Calculated properties

With r2SCAN, we obtain for CsTi2OTe2 (P4/mmm) a largest atomic moment of 0.67 μB, a magnetisation of 0.00 T, a size of the spin polarisation at Fermi level of 0.0 % and a lead of parallel spins over the best other order of -41 meV per magnetic atom.

With r2SCAN, we obtain for KHgAs (P4/nmm) a formation energy of -0.34 eV per atom.

Calculations on As2TeS2 (Cm) with HSE06 yield a calculated band gap of 1.46 eV.

With HSE06, we obtain for EuGa2Te4 (Cccm) a calculated least direct gap of 0.91 eV. When EuGa2Te4 (Imma) is measured, the band gap is 1.1 eV (powder, 295 K, diffuse reflectance).

Calculations on ZrTiNi6 (R-3m) with r2SCAN yield a density of 8.42 g/cm³, a cohesive energy of 5.21 eV/atom and a states at Fermi level of 0.211 per eV per atom.

Calculations on KAlO2 (P41212) with HSE06 yield a calculated least direct gap of 5.55 eV.

Calculations on CdIr3Sb3S5 (R3) with r2SCAN+rVV10 yield a magnetic moment of 0.00 μB per atom.

With r2SCAN, we obtain for LiGaSn2 (I41/amd) a density of 5.17 g/cm³, a cohesive energy of 2.88 eV/atom and a states at Fermi level of 0.025 per eV per atom.

With r2SCAN+rVV10, we obtain for CoAlO2(OH)2 (Pmc21) a magnetic moment of 0.00 μB per atom.

With r2SCAN+rVV10, we obtain for Cs2NiO2 (I4/mmm) a shear modulus of 11 GPa and a Young's modulus of 29 GPa.

Calculations on Ca3Mg3Sb4 (P3m1) with r2SCAN yield a calculated band gap of 1.28 eV.

Calculations on ScPtIn (P-62m) with PBE yield a magnetic moment of 0.00 μB per atom.

Calculations on Cs2Ni(PO4)(OH) (P21) with r2SCAN (remark: the magnetic order is undecided) yield a magnetic moment of 0.20 μB per atom.

Calculations on ramsdellite MnO2 (Pnma) with r2SCAN+U+rVV10 yield a magnetic moment of 0.00 μB per atom.

With r2SCAN+rVV10, we obtain for Cs2NiH6Kr (Fm-3m) (no spin) a density of 3.89 g/cm³ and a cohesive energy of 2.31 eV/atom.

With HSE06, we obtain for YPd2Sb (Fm-3m) a calculated band gap of 0.00 eV.

With r2SCAN, we obtain for Cu(OH)F (P21/c) a density of 4.58 g/cm³, an energy above competing phases of 17 meV/atom and a cohesive energy of 3.78 eV/atom.

With r2SCAN, we obtain for Li8Sr2Ga9 (R3m) a volume of 18.3 Å³ per atom.

With r2SCAN+U, we obtain for Mn2VSbO6 (P21/c) a largest atomic moment of 4.20 μB, a magnetisation of 0.00 T and a lead of parallel spins over the best other order of -22 meV per magnetic atom.

Calculations on PtSi2As2 (P21) with r2SCAN+rVV10 yield a shear modulus of 84 GPa and a Young's modulus of 206 GPa.

Calculations on Cs2BaPa2O7 (I4/mmm) with an optimally tuned hybrid with spin-orbit coupling yield a calculated band gap of 5.26 eV.

With r2SCAN+U, we obtain for Cs2FeAuF6 (Fm-3m) a largest atomic moment of 4.05 μB, a magnetisation of 0.00 T and a lead of parallel spins over the best other order of -15.5 meV per magnetic atom.

Calculations on SmRh6InB2 (Fm-3m) with r2SCAN+U yield an energy of the trivalent state above the divalent one of -2.10 eV per ion and a shrinkage in volume from the divalent to the trivalent state of 1.0 %.

With HSE06, we obtain for Li5CuS3 (Amm2) a formation energy of -1.22 eV per atom.